Calculated properties

Within PET-OMat-S+D3(BJ) (machine-learned potential), Cd5HgSe3Te3 (space group Cm) (remark: without LO-TO splitting) is found to have a highest Γ-point phonon frequency of 180 cm⁻¹.
Within LDA, tetragonal SiS2(110) (space group I-42d) (7.8 Å thick layer) (remark: doubtful: it includes the strain energy of another functional's geometry) is found to have a γ_surf of 0.81 J/m².
Within r2SCAN, Ti2SiGe(100) (space group Pmn21) (7.3 Å thick layer) is found to have a mean nearest-neighbor separation of 2.489 Å, a film thickness measured between the outermost atomic centers of 5.839 Å and a minimum interatomic distance of 2.428 Å.
CsCl-type LiAg(110) (13.4 Å thick layer) was studied in r2SCAN (remark: doubtful: it includes the strain energy of another functional's geometry), where its γ_surf equals 0.68 J/m².
Sr2OS(11-20) (space group R-3m) (4.0 Å thick layer) was studied in LDA, where its valence band maximum below the vacuum level equals 3.97 eV.
The (0001) surface of Rb3Bi (space group P63/mmc) (17.4 Å film) was studied in LDA (remark: doubtful), where its electron work function equals 2.40 eV.
A two-dimensional crystal of W3S5Te (space group Cm) (2L) was studied in PBEsol, where its calculated direct band gap equals 1.170 eV.
A neutral Y vacancy defect (VY) in LuYCo4 (space group F-43m) (24-site supercell) was studied in PBE, where its N(E) within ~0.4 eV of EF equals 1.232 states/eV per atom, its spin polarization near EF equals -58.34 %, its net magnetic moment of the simulation cell (spin only) equals 17.16 μB and its highest spin moment of any atom equals 1.486 μB.
Within PBE, orthorhombic RhGe is found to have a mean atomic volume of 15.5 Å³/atom. As measured, it has a volume of 15.01 Å³/atom (diffraction).
Within PBE+D3(BJ), BiSbTe3 (space group R3m) is found to have a mean atomic volume of 32.6 Å³/atom.
Te-site I (ITe) (site 1 of 2) in Sn2SSeTe2 (space group P3m1) (1 of 8 replaced) was studied in r²SCAN+rVV10, where its N(E) within ~0.4 eV of EF equals 0.287 states/eV per atom.
Rb2CdICl3 (space group Immm) was studied in PET-MAD-S 1.6 (machine-learned potential) (remark: doubtful: the cell and its end members may not have kept one structure), where its mixing enthalpy with respect to I4/mmm Rb2CdCl4 and I4/mmm Rb2CdI4 equals 56.88 meV atom⁻¹.
1T-TiTe2 (space group P-3m1) was studied in PBE+D3(BJ), where its N(E) within ~0.4 eV of EF equals 0.495 states/eV per atom.
Within RPBE+D3, a neutral Ge-on-C antisite (site 1 of 2) in Si6GeC5 (space group P31m) (36-atom cell, from the pure elements) (remark: doubtful: it includes the strain energy of another functional's geometry) is found to have a formation energy of 3.59 eV.
N-site C (CN) (site 1 of 4) in α-Si3N4 (space group P31c) (1 of 16 replaced) was studied in PBE (remark: doubtful), where its energy of substitution equals 3.42 eV.
Ni2GeSi(010) (space group P21/m) (6.7 Å thick layer) was studied in PBE, where its electron work function equals 4.72 eV.